Computed values

## ordered Hg0.5Cd0.5O (space group #12)
DFT-r2SCAN results
mean atomic volume: 16 A^3/atom
experiment: volume 15.04 Å³/atom (diffraction)

## BaYAuSe3 (space group Cmcm)
DFT-HSE06 results
mean atomic volume: 27 A^3/atom

## ScHf2N3 (space group #164)
DFT-r2SCAN results
mean atomic volume: 12 A^3/atom

## Bi2MgMnO6 (space group P21/c)
DFT-r2SCAN results
mean atomic volume: 12 A^3/atom

## TaFe2B2 (space group #26)
DFT-r2SCAN results
mean atomic volume: 10 A^3/atom

## aluminium orthophosphate (space group #82)
DFT-r2SCAN results
mean atomic volume: 15 A^3/atom
experiment: volume 12.94 Å³/atom (diffraction)

## Mn3Co4Ge (space group #123)
DFT-r2SCAN results
mean atomic volume: 11 A^3/atom

## Ca3Al2Ge3 (space group Pnma)
DFT-r2SCAN results
mean atomic volume: 23 A^3/atom

## VNi2Ir (space group #123)
DFT-r2SCAN results
mean atomic volume: 12 A^3/atom

## Sr2ZnGe2O7 melilite
DFT-HSE06 results
mean atomic volume: 15 A^3/atom
experiment: volume 14.84 Å³/atom (diffraction)

## RbMn4Se8 (space group #166)
r2SCAN+U results
mean atomic volume: 30 A^3/atom

## BaPd5As2 (space group Immm)
DFT-r2SCAN results
mean atomic volume: 19 A^3/atom

## Cr7RuN16 (space group #187)
DFT-r2SCAN results
mean atomic volume: 8 A^3/atom

## Ba24Nb15VO64 (space group #160)
DFT-r2SCAN results
mean atomic volume: 17 A^3/atom

## RhSb2 (space group P21/c)
DFT-r2SCAN results
mean atomic volume: 22 A^3/atom
experiment: volume 21.58 Å³/atom (diffraction)

## La2MgCo2 (space group #65)
DFT-r2SCAN results
mean atomic volume: 25 A^3/atom

## NaYMgWO6 (space group #7)
DFT-r2SCAN results
mean atomic volume: 11 A^3/atom

## Pd4Sn3 (space group I4/mmm)
DFT-r2SCAN results
mean atomic volume: 18 A^3/atom

## Nd2Fe15Co2 (space group #166)
DFT-r2SCAN results
mean atomic volume: 14 A^3/atom

## Sc3CuGa2 (space group Cmcm)
DFT-r2SCAN results
mean atomic volume: 19 A^3/atom

## cubic LaAlO3 (space group Pm-3m)
DFT-HSE06 results
mean atomic volume: 11 A^3/atom
experiment: volume 11.11 Å³/atom (diffraction)

## Ca3AsP2 (space group #189)
DFT-r2SCAN results
mean atomic volume: 25 A^3/atom

## Li2Pd2H (space group #123)
DFT-PBEsol results
mean atomic volume: 11 A^3/atom

## Tl3Mg2F7 (space group #139)
DFT-r2SCAN results
mean atomic volume: 15 A^3/atom

## Mg5Ta3N8 (space group #12)
DFT-r2SCAN results
mean atomic volume: 10 A^3/atom

## ammonium tribromostannate(II) (space group #33), no spin
r2SCAN+rVV10 results
mean atomic volume: 18 A^3/atom

## NaHoO2 (space group #15)
r2SCAN+rVV10 results
mean atomic volume: 13 A^3/atom

## Zn4Se3S (space group I-42m)
r2SCAN+rVV10 results
mean atomic volume: 22 A^3/atom

## ordered Mg0.25Cd0.75Pd3 (space group #229)
DFT-r2SCAN results
mean atomic volume: 16 A^3/atom

## ordered In2Te1.9375Se0.0625S (space group #8)
HSEsol results
mean atomic volume: 32 A^3/atom

## Na3CrF6 (space group P21/c)
r2SCAN+U results
mean atomic volume: 12 A^3/atom
experiment: volume 12.39 Å³/atom (diffraction)

## rutile-type osmium(IV) oxide
DFT-r2SCAN results
mean atomic volume: 11 A^3/atom
experiment: volume 10.75 Å³/atom (diffraction)